{"formula": "scandium aluminum nitride Sc5AlN6", "sg": "No. 12", "xc": "PET-OMat-S (machine-learned potential)", "remark": "without LO-TO splitting", "highest phonon wavenumber at q = 0 (without LO–TO splitting) [cm-1]": 681}
{"formula": "zinc-blende ZnS", "sg": "F-43m", "xc": "GGA-PBE", "E − E(R3m) [meV/atom]": -0.95}
{"formula": "indium gallium phosphide InGaP2", "sg": "No. 156", "xc": "vdW-DF", "electron effective mass [m₀]": 0.04, "measured": "InGaP2 (alloy, F-43m): electron mass 0.092 m_e (film, optically detected cyclotron resonance)"}
{"formula": "Sr2InSbN4", "sg": "C2/m", "case": "+1.5% biaxial strain in the (001) plane", "xc": "PBE0@PBE", "theoretical minimum direct band gap [eV]": 2.187}
{"formula": "calcium tellurate", "sg": "No. 63", "xc": "r²SCAN", "harmonic average of the effective mass of holes over crystal directions [m₀]": 3.079}
{"formula": "silver cobalt manganese oxide Ag2CoMn3O8", "sg": "No. 160", "xc": "PBE+U", "ΔH_f [eV per atom]": -1.4}
{"formula": "Na3Cl2Br", "sg": "P-6m2", "xc": "SevenNet-0 (machine-learned potential)", "mean atomic volume [Å³/atom]": 25}
{"formula": "layered lithium niobite", "case": "+1% (0001) biaxial strain", "xc": "GW (G0W0 from PBE)", "theoretical minimum direct band gap [eV]": 2.335}
{"formula": "titanium niobium vanadium nitride TiNb4VN6", "sg": "No. 25", "case": "at 4 gigapascals", "xc": "GGA-PBE", "density of states N(E) averaged over approximately E_F ± 0.4 eV [states/eV per atom]": 0.519}
{"formula": "Ti2TaWCo8 intermetallic", "sg": "No. 156", "xc": "LDA", "magnetic moment per atom [μB/atom]": 0.2}
{"formula": "Br3 Cl3 Cs2 Ga2", "sg": "No. 42", "xc": "GGA-PBEsol", "ΔH_f [eV per atom]": -1.4}
{"formula": "GdIn intermetallic", "sg": "No. 221", "case": "constrained to the CaIn lattice", "xc": "r²SCAN", "remark": "doubtful", "density of states N(E) averaged over approximately E_F ± 0.2 eV [states/eV per atom]": 0.682, "spin polarisation in the vicinity of the Fermi level [%]": 25.99}